DFT results

With PW91, we obtain for monoclinic Cd₂Zn₃S₅ [Cm] a calculated largest gap near EF of 1.488 eV and a calculated energy gap between occupied and unoccupied states of 1.488 eV.
With DFT-r2SCAN, we obtain for Bi4Si3O12 [I-43d] a calculated largest gap near EF of 4.517 eV and a calculated energy gap between occupied and unoccupied states of 4.517 eV. In experiments on Bi4Si3O12 (I-43d), the optical gap is 4.35 eV (single crystal, transmission cut-off wavelength).
With DFT-r2SCAN, we obtain for iodine substituting for selenium (site 2 of 4) in hexagonal W₃MoSe₈ [P6̄m2] (on 1 of 32 sublattice sites) (remark: doubtful) a calculated largest gap near EF of 0.693 eV.
With HSEsol, we obtain for a neutral O vacancy (site 2 of 6) in Al3GaO6 [Cm] (30-atom cell) a calculated largest gap near EF of 4.193 eV and a calculated energy gap between occupied and unoccupied states of 4.193 eV. In the lab, Al3GaO6 (alloy, R-3c) shows a band gap of 7.88 eV (film, XPS energy-loss onset).
Calculations on α-PbO2-type germanium oxide with PBE+D3(BJ) yield a calculated largest gap near EF of 1.763 eV and a calculated energy gap between occupied and unoccupied states of 1.763 eV. When GeO2 (rutile, P42/mnm) is measured, the band gap is 4.6 eV.
Calculations on a neutral zinc vacancy in tetragonal MgZnO₂ [P4̄m2] (32-atom host supercell) with DFT-HSE06 yield a calculated largest gap near EF of 2.704 eV, a calculated energy gap between occupied and unoccupied states of 0.000 eV, a net spin magnetic moment per cell of 2 μ_B and a highest spin magnetic moment among all atomic sites of 0.379 μ_B. Experiment gives Mg0.5Zn0.5O (alloy) a band gap of 4.5 eV (film).
With PBE0, we obtain for a neutral aluminum-on-gallium antisite defect (site 2 of 2) in trigonal Ga₂AlAs₃ [P3m1] (24-atom host supercell) a calculated largest gap near EF of 2.163 eV and a calculated energy gap between occupied and unoccupied states of 2.163 eV.
With DFT-r2SCAN, we obtain for niobium substituting for hafnium in a sheet of hafnium nitride chloride (on 1 of 8 sublattice sites) a calculated largest gap near EF of 2.322 eV and a calculated energy gap between occupied and unoccupied states of 0.000 eV.
With r2SCANh, we obtain for aluminum substituting for lead (site 3 of 5) in monoclinic PZT 60/40 [Cm] (on 1 of 5 sublattice sites) a calculated largest gap near EF of 1.616 eV, a calculated energy gap between occupied and unoccupied states of 1.496 eV, a net spin magnetic moment per cell of 1 μ_B and a highest spin magnetic moment among all atomic sites of 0.100 μ_B.
Calculations on monoclinic InGaAl₂P₄ [Pm] with HSE06@PBE yield a calculated largest gap near EF of 2.052 eV and a calculated energy gap between occupied and unoccupied states of 2.052 eV.
Calculations on rhombohedral SrCaSTe [R3m] with PBE+D2 yield a calculated largest gap near EF of 1.561 eV and a calculated energy gap between occupied and unoccupied states of 1.561 eV.
With HSE06@PBE, we obtain for trigonal Zn₃SeTe₂ [P3m1] a calculated largest gap near EF of 1.427 eV and a calculated energy gap between occupied and unoccupied states of 1.427 eV.